Computed values

HISS predicts that Au2NiSn (R3m) (+1.8% shear strain between [1-100] and [0001]) has a computed electronic band gap of 0.0 eV.
Measurements on InTe (tetragonal TlSe-type, I4/mcm) at ambient pressure find a band gap of 0.4 eV (77 K, scanning tunnelling spectroscopy). r²SCAN gives B2 InTe (under 6 GPa) a computed electronic band gap of 0.0 eV.
Measurements on unstrained TaSi2 (P6222) find a band gap of 0 eV (a metal, no gap). AM05 predicts that C40 TaSi2 (P6422) (+2% uniaxial strain along [11-20]) has a computed electronic band gap of 0.0 eV.
Experimentally, Al2SiO5 (P-1) has a band gap of 9.4 eV (kyanite, 300 K, normal-incidence specular reflectance). WC gives kyanite (Al2SiO5) a computed electronic band gap of 5.7 eV.
When unstrained NbB2 (AlB2 type, P6/mmm) is measured, the band gap is 0 eV (a metal, no gap). PBEsol+DMFT gives NbB2 (No. 191) (at the lattice parameters of WB2) a computed electronic band gap of 0.0 eV.
PBEsol+DMFT predicts that MgLaFe2Sb2 (No. 164) has a computed electronic band gap of 0.0 eV.
HSE predicts that CuZnInSe3 (No. 8) (at the lattice parameters of CuZnGaSe3) has a computed electronic band gap of 0.6 eV.
GGA-PBEsol predicts that Pd2CuSn (P4/mmm) (on the lattice of Pd2AgSn) has a computed electronic band gap of 0.0 eV.
DFT-LDA gives Zr3Pt2Si4 (C2/m) (+1.5% biaxial strain in the (010) plane) a computed electronic band gap of 0.0 eV.
optPBE-vdW predicts that LuCoGaO4 (No. 8) (under 12 GPa) has a computed electronic band gap of 0.6 eV.
GGA-PBEsol gives NiPtTe10 (No. 12) (+2% equibiaxial strain in (001), other strain components zero) a computed electronic band gap of 0.0 eV.
PBEsol0 predicts that ordered BiSbS0.5Te2.5 (No. 160) (+2% uniaxial strain parallel to [11-20]) has a computed electronic band gap of 1.2 eV.